DFT (PBEsol) gives Co8P8Te5Se3 (P1) (-3% biaxial strain in the (001) plane) a cell volume per atom of 14.8 A^3/atom.
DFT (PBEsol) gives Zn2HgSe3 (No. 1) a cell volume per atom of 21.8 A^3/atom.
Experiment gives ScVO4 (I41/amd) a volume of 11.79 Å³/atom (296 K, diffraction). DFT (PBEsol) gives zircon-type ScVO4 a cell volume per atom of 11.6 A^3/atom.
PET-OMAD-S (machine-learned potential) predicts that YLuP (No. 129) has a cell volume per atom of 21.5 A^3/atom.